HSE06 (partly with r2SCAN force constants) + T-matrix and Boltzmann transport gives iron substituting for boron in c-BAs (charge-neutral paramagnetic centers with 1 unpaired electron, N_def = 1×10^20 cm^-3) (remark: the same calculation in r2SCAN missed its lab check; leaves out scattering by the defect's spin or reorientation; rough, as its spin state depends on the k-points) a lattice thermal conductivity at 200 K of 76.1 W/(m K), a lattice thermal conductivity at 400 K of 69.7 W/(m K) and a lattice thermal conductivity at 600 K of 63.1 W/(m K). PBEsol (partly with r2SCAN force constants) + T-matrix and Boltzmann transport gives iron substituting for gallium in rhombohedral ZnInGaO4 (zinc indium gallium oxide) (R3m) (ordered structure, charge state +1, 4 unpaired electrons, phonon-carrier scattering neglected, defect concentration 1×10²⁰ cm⁻³, directionally averaged) (remark: the same calculation in r2SCAN missed its lab check on dopants that give free carriers; the defect's scattering is probably a little low; leaves out scattering by the defect's spin or reorientation; the change in the bonds probably reaches beyond the atoms calculated; the real, disordered material conducts heat much less well) a lattice thermal conductivity at 200 K of 38.4 W/(m K), a lattice thermal conductivity at 400 K of 15.7 W/(m K) and a lattice thermal conductivity at 600 K of 9.81 W/(m K). r2SCAN + T-matrix and Boltzmann transport gives interstitial nitrogen in cubic C (Fd-3m) (N_defect = 1e20 cm^-3, charge state +1, free-carrier scattering omitted) (remark: this method missed its lab check on dopants that give free carriers) a lattice thermal conductivity at 200 K of 780 W/(m K), a lattice thermal conductivity at 400 K of 422 W/(m K) and a lattice thermal conductivity at 600 K of 377 W/(m K). r2SCAN + T-matrix and Boltzmann transport gives germanium substituting for aluminum in zinc-blende AlAs (N_defect = 1e20 cm^-3, charge state +1, free-carrier scattering omitted) (remark: this method missed its lab check on dopants that give free carriers; the defect's scattering is probably a little low) a lattice thermal conductivity at 200 K of 85.4 W/(m K), a lattice thermal conductivity at 400 K of 45.9 W/(m K) and a lattice thermal conductivity at 600 K of 30.9 W/(m K). HSE06 (partly with r2SCAN force constants) + T-matrix and Boltzmann transport predicts that iron substituting for gallium in corundum-type Ga2O3 (neutral charge state, spin moment 5 μB, defect density 1×10²⁰ cm⁻³, orientationally averaged) (remark: the same calculation in r2SCAN missed its lab check; leaves out scattering by the defect's spin or reorientation) has a lattice thermal conductivity at 200 K of 24.8 W/(m K), a lattice thermal conductivity at 400 K of 10.5 W/(m K) and a lattice thermal conductivity at 600 K of 6.87 W/(m K). PBEsol (partly with r2SCAN force constants) + T-matrix and Boltzmann transport predicts that nickel substituting for carbon in zinc-blende SiC (charge state 0, 1×10²⁰ defects per cm³) (remark: the same calculation in r2SCAN missed its lab check; may not be converged in the phonon mesh; from a small supercell, whose images affect the defect strongly; the force constants are rough) has a lattice thermal conductivity at 200 K of 138 W/(m K), a lattice thermal conductivity at 400 K of 98.9 W/(m K) and a lattice thermal conductivity at 600 K of 77.9 W/(m K). HSE06 (partly with r2SCAN force constants) + Boltzmann transport (3- and 4-phonon and isotope scattering) gives wurtzite InN (P6_3mc) (isotropic average) (remark: only informally compared with measurements) a lattice thermal conductivity at 200 K of 231 W/(m K), a lattice thermal conductivity at 300 K of 132 W/(m K), a lattice thermal conductivity at 400 K of 90.4 W/(m K) and a lattice thermal conductivity at 600 K of 53.6 W/(m K). Experiment gives it a thermal conductivity of 120 W/(m K) (295 K). HSE06 (partly with r2SCAN force constants) + T-matrix and Boltzmann transport gives Si on B's site in zinc-blende BP (F-43m) (charge +1, no free-carrier scattering, 1e20 defects/cm³) (remark: the same calculation in r2SCAN missed its lab check on dopants that give free carriers) a lattice thermal conductivity at 200 K of 533 W/(m K), a lattice thermal conductivity at 400 K of 224 W/(m K) and a lattice thermal conductivity at 600 K of 150 W/(m K). PBEsol (partly with r2SCAN force constants) + T-matrix and Boltzmann transport predicts that nickel substituting for silicon in zinc-blende Ge0.5Si0.5 (F-43m) (modeled as ordered, uncharged defects at 1E20/cm³) (remark: the same calculation in r2SCAN missed its lab check; rough, as its electronic state depends on the k-points; the real, disordered material conducts heat much less well; the force constants are rough; sensitive to a small gap between the defect's levels) has a lattice thermal conductivity at 200 K of 28.1 W/(m K), a lattice thermal conductivity at 400 K of 19.6 W/(m K) and a lattice thermal conductivity at 600 K of 15.6 W/(m K). PBEsol (partly with r2SCAN force constants) + T-matrix and Boltzmann transport predicts that C on In's site in zinc-blende InAs (F-43m) (charge +1, no free-carrier scattering, 1e20 defects/cm³) (remark: the same calculation in r2SCAN missed its lab check on dopants that give free carriers; the defect's scattering is probably a little low; from a small supercell, whose images affect the defect strongly; the host's gap nearly or wholly closes in this functional) has a lattice thermal conductivity at 200 K of 18.6 W/(m K), a lattice thermal conductivity at 400 K of 9.73 W/(m K) and a lattice thermal conductivity at 600 K of 6.43 W/(m K). r2SCAN + T-matrix and Boltzmann transport predicts that arsenic substituting for magnesium in B1 MgO (N_defect = 1e20 cm^-3, charge state +3, free-carrier scattering omitted) (remark: this method missed its lab check on dopants that give free carriers; the defect's scattering is probably a little low) has a lattice thermal conductivity at 200 K of 58.4 W/(m K), a lattice thermal conductivity at 400 K of 30.6 W/(m K) and a lattice thermal conductivity at 600 K of 20.5 W/(m K). PBEsol (partly with r2SCAN force constants) + T-matrix and Boltzmann transport predicts that germanium substituting for zinc in wurtzite ZnO (P6_3mc) (defects of charge +2 at 1×10²⁰ cm⁻³, no scattering by free electrons or holes, mean over crystal directions) (remark: the same calculation in r2SCAN missed its lab check on dopants that give free carriers; the defect's scattering is probably a little low) has a lattice thermal conductivity at 200 K of 57.1 W/(m K), a lattice thermal conductivity at 400 K of 26.7 W/(m K) and a lattice thermal conductivity at 600 K of 16.7 W/(m K). PBEsol (partly with r2SCAN force constants) + T-matrix and Boltzmann transport gives In on Al's site in α-Al2O3 (R-3c) (charge -2, In relaxed off the site, no free-carrier scattering, 1e20 defects/cm³, averaged over directions) (remark: the same calculation in r2SCAN missed its lab check on dopants that give free carriers; the defect's scattering is probably a little low; may not be converged in the phonon mesh) a lattice thermal conductivity at 200 K of 36.2 W/(m K), a lattice thermal conductivity at 400 K of 18.2 W/(m K) and a lattice thermal conductivity at 600 K of 12.8 W/(m K). r2SCAN + T-matrix and Boltzmann transport predicts that Y on Al's site in zinc-blende AlP (F-43m) (neutral, 1e20 defects/cm³) (remark: this method missed its lab check) has a lattice thermal conductivity at 200 K of 58.3 W/(m K), a lattice thermal conductivity at 400 K of 34.7 W/(m K) and a lattice thermal conductivity at 600 K of 24.9 W/(m K). PBEsol (partly with r2SCAN force constants) + T-matrix and Boltzmann transport predicts that niobium substituting for hafnium in m-HfO2 (defects of charge +1 at 1×10²⁰ cm⁻³, no scattering by free electrons or holes, mean over crystal directions) (remark: the same calculation in r2SCAN missed its lab check on dopants that give free carriers; the defect's scattering is probably a little low; the host's anharmonic force constants fit less well than usual) has a lattice thermal conductivity at 200 K of 20.3 W/(m K), a lattice thermal conductivity at 400 K of 9.20 W/(m K) and a lattice thermal conductivity at 600 K of 6.18 W/(m K). PBEsol (partly with r2SCAN force constants) + T-matrix and Boltzmann transport predicts that iron substituting for aluminum in wurtzite AlN (orientation-averaged, defect charge +1, spin moment 4 μB, concentration 1·10²⁰ cm⁻³, neglecting scattering by free electrons and holes) (remark: the same calculation in r2SCAN missed its lab check on dopants that give free carriers; the defect's scattering is probably a little low; leaves out scattering by the defect's spin or reorientation; the force constants are rough; sensitive to a small gap between the defect's levels) has a lattice thermal conductivity at 200 K of 174 W/(m K), a lattice thermal conductivity at 400 K of 98.5 W/(m K) and a lattice thermal conductivity at 600 K of 71.5 W/(m K). HSE06 (partly with r2SCAN force constants) + T-matrix and Boltzmann transport gives Nb on In's site in zinc-blende InP (F-43m) (charge +2, no free-carrier scattering, 1e20 defects/cm³) (remark: the same calculation in r2SCAN missed its lab check on dopants that give free carriers; the defect's scattering is probably a little low; from a small supercell, whose images affect the defect strongly) a lattice thermal conductivity at 200 K of 34.7 W/(m K), a lattice thermal conductivity at 400 K of 20.7 W/(m K) and a lattice thermal conductivity at 600 K of 15.0 W/(m K). r2SCAN + T-matrix and Boltzmann transport predicts that interstitial carbon in diamond cubic Si (charge state +1, 1 unpaired electron, free-carrier scattering neglected, defect concentration 1 × 10²⁰ cm⁻³) (remark: this method missed its lab check on dopants that give free carriers; leaves out scattering by the defect's spin or reorientation) has a lattice thermal conductivity at 200 K of 113 W/(m K), a lattice thermal conductivity at 400 K of 61.9 W/(m K) and a lattice thermal conductivity at 600 K of 43.7 W/(m K). PBEsol (partly with r2SCAN force constants) + T-matrix and Boltzmann transport predicts that nitrogen substituting for antimony in cubic AlSb (aluminum antimonide) (F-43m) (charge state 0, 1×10²⁰ defects per cm³) (remark: the same calculation in r2SCAN missed its lab check) has a lattice thermal conductivity at 200 K of 30.3 W/(m K), a lattice thermal conductivity at 400 K of 16.8 W/(m K) and a lattice thermal conductivity at 600 K of 11.6 W/(m K). HSE06 (partly with r2SCAN force constants) + T-matrix and Boltzmann transport gives molybdenum substituting for indium in bixbyite In2O3 (In(C2) site, q = +3, without phonon-carrier scattering, n_def = 1e20 cm⁻³) (remark: the same calculation in r2SCAN missed its lab check on dopants that give free carriers; the defect's scattering is probably a little low) a lattice thermal conductivity at 200 K of 15.7 W/(m K), a lattice thermal conductivity at 400 K of 7.84 W/(m K) and a lattice thermal conductivity at 600 K of 5.55 W/(m K). PBEsol (partly with r2SCAN force constants) + T-matrix and Boltzmann transport gives interstitial hydrogen in rutile SnO2 (P4_2/mnm) (defects of charge +1 at 1×10²⁰ cm⁻³, no scattering by free electrons or holes, mean over crystal directions) (remark: the same calculation in r2SCAN missed its lab check on dopants that give free carriers; the defect's scattering is probably a little low) a lattice thermal conductivity at 200 K of 52.9 W/(m K), a lattice thermal conductivity at 400 K of 24.6 W/(m K) and a lattice thermal conductivity at 600 K of 15.9 W/(m K). HSE06 (partly with r2SCAN force constants) + T-matrix and Boltzmann transport predicts that carbon substituting for gallium in ZB GaAs (N_defect = 1e20 cm^-3, charge state +1, free-carrier scattering omitted) (remark: the same calculation in r2SCAN missed its lab check on dopants that give free carriers; the defect's scattering is probably a little low) has a lattice thermal conductivity at 200 K of 46.1 W/(m K), a lattice thermal conductivity at 400 K of 24.5 W/(m K) and a lattice thermal conductivity at 600 K of 16.7 W/(m K). HSE06 (partly with r2SCAN force constants) + T-matrix and Boltzmann transport gives silicon substituting for beryllium in wurtzite BeO (P6_3mc) (defects of charge +2 at 1×10²⁰ cm⁻³, no scattering by free electrons or holes, mean over crystal directions) (remark: the same calculation in r2SCAN missed its lab check on dopants that give free carriers; the defect's scattering is probably a little low) a lattice thermal conductivity at 200 K of 331 W/(m K), a lattice thermal conductivity at 400 K of 155 W/(m K) and a lattice thermal conductivity at 600 K of 107 W/(m K). r2SCAN + T-matrix and Boltzmann transport gives platinum substituting for gallium in wurtzite GaN (P6_3mc) (neutral charge state, spin moment 3 μB, defect density 1×10²⁰ cm⁻³, orientationally averaged) (remark: this method missed its lab check; leaves out scattering by the defect's spin or reorientation) a lattice thermal conductivity at 200 K of 123 W/(m K), a lattice thermal conductivity at 400 K of 77.2 W/(m K) and a lattice thermal conductivity at 600 K of 57.9 W/(m K).